PBEsol run on MoSn (P213) finished: average DOS within approximately ±0.2 eV of the Fermi level = 0.948 states/eV per atom
PBEsol run on PZT 50/50 (#38) (remark: without LO-TO splitting) finished: top zone-centre optical mode = 718 1/cm
PBE run on face-centered cubic iridium finished: average DOS within approximately ±0.2 eV of the Fermi level = 0.941 states/eV per atom, mean Fermi velocity ⟨vF⟩ = 7.729 10⁵ m/s, G_Hill = 231.9 GPa, VRH Young's modulus = 572.5 GPa, C11 = 607.6 GPa, C12 = 234.6 GPa; vs measured: shear modulus = 200 GPa, Young's modulus = 520 GPa (291 K), C11 = 600 GPa (single crystal, 294 K), C12 = 252 GPa (0 K)
PBEsol run on CuMn2S4Sc (#123) (remark: doubtful: it includes the strain energy of another functional's geometry) finished: ΔEf = -0.63 eV atom⁻¹
PBE+D3(BJ) run on silicon tetrafluoride (#139), pressure: 2 GPa finished: calculated bandgap = 6.24 eV
PBEsol run on La2O6RuTi (#123) finished: average DOS within approximately ±0.2 eV of the Fermi level = 0.290 states/eV per atom, G_Hill = 46.77 GPa, VRH Young's modulus = 130.4 GPa, C11 = 398.2 GPa, C12 = 115.8 GPa, C13 = 98.35 GPa
PBEsol run on B2 ErZn (#221) finished: crystallographic density Dx = 8.971 g/cc, average distance from each atom to its closest neighbor = 3.036 Å, lattice parameter a = 3.505 Å, average distance from the Er site to its 8 nearest neighbors = 3.036 Å; vs measured: a = 3.531 Å (CsCl type)
PET-OMAD-S+D3(BJ) (machine-learned potential) run on AlGaP2 (#156), pressure: 20 GPa finished: average volume per atom = 16.8 A^3/atom
PBEsol run on BrIn2P (#187) finished: me* = 0.56 m_e
r2SCAN run on Si4TaTi2V (#47), uniaxial strain ε = -1.5% along [010] finished: average DOS within approximately ±0.2 eV of the Fermi level = 0.500 states/eV per atom, elastic strain energy = 1.512 meV atom⁻¹, stress along the uniaxial loading direction (positive for tension) = -2.224 GPa
PBE run on AlInN2 (#156) (remark: doubtful) finished: low-frequency dielectric constant = 11.4
r2SCAN run on AuCoSn8 (#21) finished: average volume per atom = 23.6 A^3/atom
revTPSS run on antifluorite magnesium stannide (#225), pressure: 8 GPa finished: average volume per atom = 22.6 A^3/atom; vs measured: Mg2Sn (Fm-3m) at ambient pressure: volume = 25.73 Å³/atom (diffraction)
r2SCAN run on gallium selenide, isolated sheet, biaxial in-plane strain ε = +1% finished: E_vac − E_CBM = 3.79 eV
AM05 run on germanium selenide, isolated sheet, biaxial in-plane strain ε = +3% finished: IP = 4.92 eV
PBE run on Co4Fe2InSi (#166), +1% isotropic strain within the (0001) plane finished: total magnetic moment per atom = 1.35 μB/atom